Computed values

formula & space group & case & lab value & theory & volume [Å^3/atom] \\
\hline
Ga$_2$In$_2$S$_3$Se & Cm, monoclinic & - & - & HSE06+D3(BJ) & 24 \\
Au$_2$As & Fm$\bar{3}$m, cubic & - & - & SCAN & 20 \\
Sr2Pt2In & Immm & - & Sr2Pt2In (C2/c): volume = 24.86 Å³/atom (diffraction) & PBEsol & 24 \\
LiCsTeCl$_6$ & P312, trigonal & 4 GPa & - & PBEsol & 26 \\
RuAl2 & Fddd & +1% biaxial strain in the (100) plane & - & rev-vdW-DF2 & 14 \\
Ru$_2$LaSiAs & I4mm, tetragonal & 4 GPa & - & rev-vdW-DF2 & 18 \\
Rb2MnCl4 & I4/mmm & - & volume = 29.40 Å³/atom (diffraction) & HSE06 & 30 \\
In$_5$N$_2$As$_2$Sb & R3m, rhombohedral & - & - & PBEsol & 24 \\
Au2WS4 & I-42m & - & - & optB88-vdW & 24 \\
CdIrF6 & R-3 & - & - & SevenNet-l3i5 (machine-learned potential) & 16 \\
MoBaAsO$_6$ & P312, trigonal & - & - & PBEsol+U & 14 \\
ZnMgSr$_2$ & P4mm, tetragonal & - & - & PET-OMAD-S (machine-learned potential) & 32 \\
hexagonal TiB$_2$ & - & - & volume = 8.55 Å³/atom (diffraction) & optB88-vdW & 9 \\
chalcopyrite ZnGeAs$_2$ & - & - & volume = 22.40 Å³/atom (diffraction) & PET-OMat-S (machine-learned potential) & 24 \\
MgAs4O8 & P-1 & - & - & MACE-MPA-0 (machine-learned potential) & 15 \\
GeSe$_2$ & Pa$\bar{3}$, cubic & - & - & HSE06 & 25 \\
TiRuNiZn & Pmmm & - & - & r2SCAN & 13 \\
Sr2SeTe & P4/mmm & - & - & PBEsol & 33 \\
Ga$_3$InSb$_4$ & Cm, monoclinic & - & - & r2SCAN & 30 \\
Pt$_2$Ni & I4/mmm, tetragonal & - & - & PBEsol & 14 \\
Sn2Si & P-3m1 & - & - & LDA & 29 \\
CdAgLaP$_2$ & P3m1, trigonal & - & - & HSE06 & 22 \\
Ir4PdAuZn6 & I4/mmm & - & - & PET-MAD-S 1.6 (machine-learned potential) & 14 \\
P & P2/m, monoclinic & -0.5% uniaxial strain parallel to [010] & unstrained P (Cmce): volume = 19.03 Å³/atom (293 K, diffraction) & r2SCAN+D3(BJ) & 20 \\